Simulation summary

At the SCAN+rVV10 level, Zr3GeO8 (I-42m) shows a calculated minimum direct energy gap of 4.766 eV.

At the GW (G₀W₀@HSE06) level, Li₂CdTe₂ (P2₁/m) (at 1 gigapascals) shows a calculated minimum direct energy gap of 1.961 eV.

As measured, unstrained AgCuS (room-temperature orthorhombic (beta), Cmc21) has a band gap of 1.25 eV (powder, 300 K, diffuse reflectance). At the DFT (r2SCAN) level, AgCuS (Cmcm) (-1% (001) biaxial strain) shows a calculated minimum direct energy gap of 0.425 eV.

At the B1WC level, BiSb₅Se₆Te₃ (P3m1) shows a calculated minimum direct energy gap of 1.069 eV.

At the LAK level, FrRb₂NbTe₄ (I-42m) shows a calculated minimum direct energy gap of 1.439 eV.

At the hybrid DFT (HSE06) level, Sn2TiSSe5 (P3m1) shows a calculated minimum direct energy gap of 1.159 eV.

At the QSGW level, SrPbTe₂ (P4/mmm) shows a calculated minimum direct energy gap of 1.797 eV.

As measured, unstrained Pb4Ga4GeS12 (P-421c) has a band gap of 2.35 eV (optical spectrum). According to TASK, Pb₄Ga₄GeS₁₂ (P-42₁c) (+1.2% (001) biaxial strain) has a calculated minimum direct energy gap of 3.680 eV.